Calculated properties

| Compound | Space group | Functional | Result | lab value |
|---|---|---|---|---|
| Ac2MgZrO6 | #11 | r²SCAN | calculated smallest direct gap 4.37 eV | - |
| YOS | #164 | HSE | calculated smallest direct gap 1.92 eV | - |
| K2Be2O3 | #199 | HSE | calculated smallest direct gap 4.34 eV | - |
| Cs2Se2 | #71 | r2SCAN+rVV10 | calculated smallest direct gap 1.77 eV | - |
| ClF | #14 | HSE | calculated smallest direct gap 3.81 eV | - |
| TlCuZrS3 | #63 | HSE | calculated smallest direct gap 1.60 eV; calculated Eg (with SOC) 1.57 eV; crystallographic density Dx 5.75 g/cm^3; signed distance to the hull of all other phases (positive above) -23 meV/atom | - |
| La3AlS6 | Pnn2 | HSE | calculated smallest direct gap 1.69 eV | - |
| CdCl2 | #58 | r2SCAN+rVV10 | calculated smallest direct gap 3.49 eV | CdCl2 (R-3m): band gap = 6.4 eV (single crystal, near-normal-incidence reflectance) |
| SnNBr | Pmmn | HSE | calculated smallest direct gap 2.40 eV | - |
| RbLuO2 | #122 | HSE | calculated smallest direct gap 4.39 eV | - |
| spinel MgRh2O4 | - | HSE | calculated smallest direct gap 3.10 eV | - |
| AlCH | P4/nmm | HSE | calculated smallest direct gap 1.77 eV | - |
| TlAlW2O8 | P-3m1 | HSE | calculated smallest direct gap 6.19 eV | - |
| CsGeIBr2 | #63 | HSE | calculated smallest direct gap 1.07 eV; calculated Eg (with SOC) 1.01 eV | - |
| Cs2Ag2TiS4 | #132 | r2SCAN+rVV10 | calculated smallest direct gap 2.08 eV | - |
| Ca(BF4)2 | #87 | HSE | calculated smallest direct gap 10.48 eV | - |